When PS2Y3 (space group P-3m1) is calculated with GGA-PBEsol, the density of states within about 0.4 eV of the Fermi level is 0.364 states/eV per atom and the highest zone-centre vibration of the computed cell is 323.5 cm⁻¹. We ran GAM on As2In5NP2 (space group R3m) (at 4 GPa) and found that its volume is 24 Å³ per atom. We ran GGA-PBEsol on β-TaNO (space group P21/c) and found that its volume is 11 Å³ per atom. Experimentally, it has a volume of 10.66 Å³/atom (diffraction). When ordered NaAl0.5Ga0.5Se2 (space group I-42m) is calculated with HSE06+BSE, the refractive index at 589 nm with excitons is 2.707. We ran r²SCAN on Al3Fe4 (space group I4/mmm) (+4.5% uniaxial strain along [001], other dimensions held) and found that its density of states within about 0.2 eV of the Fermi level is 0.486 states/eV per atom, its spin polarisation near the Fermi level is -30.05 %, its largest spin moment on one atom is 2.702 μB, its energy relative to the unstrained cell is 13.76 meV/atom and its uniaxial stress, positive in tension is 7.284 GPa. When CaMgPSbSr (space group Cmc2_1) is calculated with GGA-PBEsol, the hole mass (harmonic mean over directions) is 0.442 m_e, the shear modulus (Hill average) is 26.45 GPa, the Young's modulus (Hill average) is 65.71 GPa, the Poisson's ratio (Hill average) is 0.242, the longitudinal speed of sound in a polycrystal is 4.618 km/s and the transverse speed of sound in a polycrystal is 2.693 km/s. When CSiTiV (space group Pmm2) is calculated with PET-MAD-S 1.6 (machine-learned potential) (remark: without LO-TO splitting), the highest zone-center phonon frequency is 732 cm⁻¹. We ran r²SCAN on ordered GaP0.6As0.4 (space group C2) and found that its lowest optical phonon at the zone centre (negative if imaginary) is 104.7 cm⁻¹, its mean electronic relative permittivity is 10.14 and its long-wavelength refractive index (mean over directions) is 3.185.